Calculated properties

According to r2SCAN, CaO2 (Immm) (at 5 GPa) has a unit cell dimension a of 3.964 angstrom, a b lattice parameter of 4.102 angstrom, a unit-cell parameter c of 4.521 angstrom, a ρ of 3.256 g/cc, a mean nearest-neighbour distance of 1.787 angstrom and a shortest bond length from Ca to its first coordination sphere of 2.372 angstrom. In experiments on CaO2 (I4/mmm) at ambient pressure, the density is 3.23 g/cm³. According to PBEsol, InSbTe2 (C2/m) has a unit cell dimension a of 7.668 angstrom, a b lattice parameter of 4.429 angstrom, a unit-cell parameter c of 7.673 angstrom, a ρ of 6.649 g/cc, a mean nearest-neighbour distance of 3.113 angstrom and an average distance from Sb to its 6 nearest neighbors of 3.095 angstrom. According to HSE06, ZnGa2SiAs4 (I-42m) has a unit cell dimension a of 5.658 angstrom, a unit-cell parameter c of 11.15 angstrom, a ρ of 4.956 g/cc, a mean nearest-neighbour distance of 2.403 angstrom and an average distance from As to its 4 nearest neighbors of 2.439 angstrom. According to r2SCAN, orthorhombic ZnGeN2 (Pna21) has a unit cell dimension a of 5.447 angstrom, a b lattice parameter of 6.425 angstrom, a unit-cell parameter c of 5.188 angstrom, a ρ of 6.074 g/cc, a mean nearest-neighbour distance of 1.898 angstrom and a shortest bond length from Zn to its first coordination sphere of 2.026 angstrom. In experiments on ZnGeN2 (Pna21), a = 5.467, b = 6.446, c = 5.191 Å (powder XRD, on the paper's own axes). At the r2SCAN level, IrCuAl4 (I422) shows a unit cell dimension a of 6.027 angstrom, a unit-cell parameter c of 4.956 angstrom, a ρ of 6.708 g/cc and a mean nearest-neighbour distance of 2.544 angstrom. At the r2SCAN level, SrCaAg2 (Amm2) shows a unit cell dimension a of 4.690 angstrom, a b lattice parameter of 4.282 angstrom, a unit-cell parameter c of 11.64 angstrom, a ρ of 4.881 g/cc and a mean nearest-neighbour distance of 3.056 angstrom. At the r2SCAN level, Ca3Sc2O6 (I4/mmm) (under 6 GPa) shows a unit cell dimension a of 3.932 angstrom, a unit-cell parameter c of 18.62 angstrom, a ρ of 3.532 g/cc, a mean nearest-neighbour distance of 2.045 angstrom and a mean bond length between the Sc site and its 5 nearest neighbours of 1.988 angstrom. At the r2SCAN level, Ag2Tl2S3Se (C2) shows a unit cell dimension a of 13.25 angstrom, a b lattice parameter of 5.947 angstrom, a unit-cell parameter c of 6.031 angstrom, a ρ of 6.257 g/cc, a mean nearest-neighbour distance of 2.557 angstrom and a β angle of the conventional unit cell of 116.7 °. At the HSE06 level, Y2Se3 (C2/m) (-3% equibiaxial strain in (001)) shows a unit cell dimension a of 6.883 angstrom, a b lattice parameter of 11.90 angstrom, a unit-cell parameter c of 7.153 angstrom, a ρ of 4.959 g/cc, a mean nearest-neighbour distance of 2.825 angstrom and a shortest bond length from Y to its first coordination sphere of 2.821 angstrom. Measurements on unstrained Y2Se3 (Fddd) find a density of 5.13 g/cm³. According to r2SCAN+rVV10, HfVS2Se2 (C2/m) has a unit cell dimension a of 13.36 angstrom, a b lattice parameter of 3.521 angstrom, a unit-cell parameter c of 6.124 angstrom, a ρ of 5.839 g/cc, a mean nearest-neighbour distance of 2.475 angstrom and a β angle of the conventional unit cell of 116.9 °. At the r2SCAN level, Ti4C2GeSn (P-6m2) shows a unit cell dimension a of 3.128 angstrom, a unit-cell parameter c of 13.29 angstrom, a ρ of 5.996 g/cc and a mean nearest-neighbour distance of 2.307 angstrom. At the r2SCAN level, Zn3Al (C2/m) (-2% equibiaxial strain in (010)) shows a unit cell dimension a of 8.599 angstrom, a unit-cell parameter c of 4.619 angstrom, a mean nearest-neighbour distance of 2.579 angstrom and a shortest bond length from Zn to its first coordination sphere of 2.574 angstrom. According to r2SCAN, IrO2 (P42/mnm) has a unit cell dimension a of 4.487 angstrom, a unit-cell parameter c of 3.162 angstrom, a ρ of 11.70 g/cc, a mean nearest-neighbour distance of 1.958 angstrom, a shortest bond length from Ir to its first coordination sphere of 1.958 angstrom and a longest center-to-vertex distance in the Ir coordination polyhedron of 1.994 angstrom. In experiments on it, a = 4.498, c = 3.154 Å (tetragonal) and the density is 11.66 g/cm³ (tetragonal). According to r2SCAN, GeSiO4 (Cmmm) (+0.8% equibiaxial strain in (010)) has a unit cell dimension a of 6.096 angstrom, a b lattice parameter of 6.099 angstrom, a unit-cell parameter c of 2.798 angstrom, a ρ of 5.258 g/cc, a mean nearest-neighbour distance of 1.815 angstrom and a shortest bond length from Si to its first coordination sphere of 1.801 angstrom. At the r2SCAN level, Hf3TiN (Pm-3m) shows a unit cell dimension a of 4.440 angstrom, a ρ of 11.33 g/cc and a mean nearest-neighbour distance of 2.404 angstrom. At the r2SCAN level, Hf4InGa (C2/m) shows a unit cell dimension a of 10.71 angstrom, a b lattice parameter of 3.246 angstrom, a unit-cell parameter c of 7.647 angstrom, a ρ of 12.01 g/cc, a mean nearest-neighbour distance of 2.943 angstrom and a β angle of the conventional unit cell of 110.8 °. According to r2SCAN, fcc Ca (Fm-3m) (under uniaxial strain of -1.5% in the [111] direction) has a unit cell dimension a of 5.547 angstrom, a ρ of 1.560 g/cc, a mean nearest-neighbour distance of 3.900 angstrom, a shortest bond length from Ca to its first coordination sphere of 3.900 angstrom, a longest center-to-vertex distance in the Ca coordination polyhedron of 3.945 angstrom and an average lateral strain of 0.225 %. When unstrained Ca (Fm-3m) is measured, a = 5.582 Å (293 K). When unstrained Ca (α fcc, Fm-3m) is measured, the density is 1550 kg/m³ (298 K). At the r2SCAN level, Rb2AgSb (Cmcm) shows a unit cell dimension a of 11.01 angstrom, a b lattice parameter of 8.454 angstrom, a unit-cell parameter c of 6.544 angstrom, a ρ of 4.369 g/cc, a mean nearest-neighbour distance of 3.214 angstrom and an average distance from Rb to its 15 nearest neighbors of 4.049 angstrom. According to r2SCAN, CaCoMnGe2 (I-4m2) (remark: doubtful) has a unit cell dimension a of 4.064 angstrom, a unit-cell parameter c of 10.49 angstrom, a ρ of 5.734 g/cc and a mean nearest-neighbour distance of 2.571 angstrom. At the r2SCAN level, PdF4 (I41md) shows a unit cell dimension a of 6.580 angstrom, a unit-cell parameter c of 5.826 angstrom, a ρ of 4.804 g/cc, a mean nearest-neighbour distance of 1.883 angstrom and a mean shortest distance from F to any other atom of 1.893 angstrom. At the r2SCAN level, Zn2GeSiN4 (I-42m) shows a unit cell dimension a of 4.312 angstrom, a unit-cell parameter c of 9.240 angstrom, a ρ of 5.558 g/cc, a mean nearest-neighbour distance of 1.840 angstrom, a shortest bond length from Si to its first coordination sphere of 1.762 angstrom and a longest center-to-vertex distance in the Si coordination polyhedron of 1.762 angstrom. At the r2SCAN level, LaFe2Ga2 (I4/mmm) shows a unit cell dimension a of 4.034 angstrom, a unit-cell parameter c of 11.50 angstrom, a ρ of 6.924 g/cc and a mean nearest-neighbour distance of 2.633 angstrom. According to r2SCAN, 8H-ZnS (P63mc) (under 3 GPa) has a unit cell dimension a of 3.764 angstrom, a unit-cell parameter c of 24.63 angstrom, a ρ of 4.283 g/cc, a mean nearest-neighbour distance of 2.306 angstrom, a shortest bond length from S to its first coordination sphere of 2.305 angstrom and a longest center-to-vertex distance in the S coordination polyhedron of 2.310 angstrom. In experiments on ZnS (8H, P63mc) at ambient pressure, a = 3.82, c = 24.96 Å. In experiments on ZnS (wurtzite, P63mc) at ambient pressure, the density is 4.09 g/cm³ (natural mineral). According to r2SCAN, NbIrZn (P-62m) has a unit cell dimension a of 7.397 angstrom, a unit-cell parameter c of 2.893 angstrom, a ρ of 12.74 g/cc and a mean nearest-neighbour distance of 2.651 angstrom.